Computed values

1. Ga2TeSe [R3m], atomically thin sheet, 4 layers: HSE06@PBE calculated minimum direct band gap 0.935 eV; vs measured: GaTe0.5Se0.5 (alloy, monoclinic, C2/m): band gap = 1.8 eV (nanostructure, photoluminescence)
2. In5PAs3Sb [R3m]: PET-MAD-S 1.6 (machine-learned potential) heat of formation -0.33 eV atom⁻¹
3. w-boron nitride [P63mc], (10-10) face, 8.8 Å film: PBE EA 2.68 eV; vs measured: BN (cubic, F-43m): electron affinity = -0.3 eV
4. MgHgO2 [C2]: MACE-MPA-0 (machine-learned potential) elastic stiffness constant C44 33.67 GPa
5. W3MoS8 [Pmm2], point defect As_{S} (site 1 of 4), 1 in 16: PBE+D3(BJ) substitution energy 2.11 eV
6. Al4Sb3As [P-43m], point defect Si_{Al}, 1 in 16: r2SCAN (remark: doubtful: it includes the strain energy of another functional's geometry) substitution energy 1.91 eV
7. wurtzite AlAs [P63mc], (11-20) surface, 6.0 Å film: RPBE+D3 ionization potential (IP) 5.37 eV; vs measured: AlAs (F-43m): ionisation energy = 6 eV
8. Sb4Se3Te3 [C2/m]: PBE bulk modulus 16 GPa
9. SnGe [R-3m], (11-20) face, 8.8 Å film, hydrogen-capped: PBE ionization potential (IP) 4.52 eV
10. HfZr3O8 [Pmm2]: HSE06@PBE calculated width of the largest electronic gap close to E_F 6.143 eV, calculated highest occupied to lowest unoccupied eigenvalue gap 6.143 eV
11. monoclinic Y2O3 [C2/m], neutral O vacancy (site 3 of 5), 30-atom cell: PBE avg. 1NN radial relaxation around the defect (+ outward, − inward) 0.056 Å, displacement d_max of the most displaced host atom 0.082 Å
12. SnSi4C5 [R3m]: LDA lattice parameter a 3.160 Å, unit-cell parameter c 38.99 Å
13. Al2Si2O7 [C2/c], (001) surface, 4.4 Å film: PBE ionization potential (IP) 6.10 eV
14. GaAlO3 [R32], neutral point defect V_{Ga}, 40-atom cell: PBE avg. 1NN radial relaxation around the defect (+ outward, − inward) 0.150 Å, displacement d_max of the most displaced host atom 0.368 Å
15. CdAl2HfO6 [P-3m1], (11-20) surface, 6.8 Å film: PBE mean nearest-neighbor separation 1.881 Å, film thickness (nucleus to nucleus) 5.525 Å, closest atom–atom distance 1.722 Å
16. BaSrNb2O6 [Fm-3m], neutral point defect Ba_{i}, 30-atom cell, from the pure elements: MACE-MPA-0 (machine-learned potential) formation enthalpy 8.31 eV
17. cubic magnesium stannide, (111) face, 11.8 Å film: r2SCAN surface energy per unit area 0.51 J/m2
18. GaTaTe4 [P2/m], sheet, 3 layers: r2SCAN E_vac − E_F 5.04 eV
19. Zr4CN3 [C2/m], (010) face, 6.4 Å film: r2SCAN (remark: doubtful: it includes the strain energy of another functional's geometry) surface energy per unit area 2.76 J/m2
20. NaLiAsPN4 [I-4], (100) face, 4.9 Å film: revPBE calculated minimum direct band gap 2.649 eV
21. TiMoN [I41md]: PBEsol heat of formation -0.98 eV atom⁻¹
22. yttrium orthoaluminate [R-3c], (11-20) face, 10.5 Å film: HSE06@PBE ionization potential (IP) 7.83 eV
23. tetragonal silicon disulfide [I-42d], (110) face, 6.0 Å film: HSE06@PBE ionization potential (IP) 7.50 eV
24. tungsten [Pm-3n], (111) face, 6.9 Å film: PBE density of states within about 0.2 eV of the Fermi energy 1.008 states/eV per atom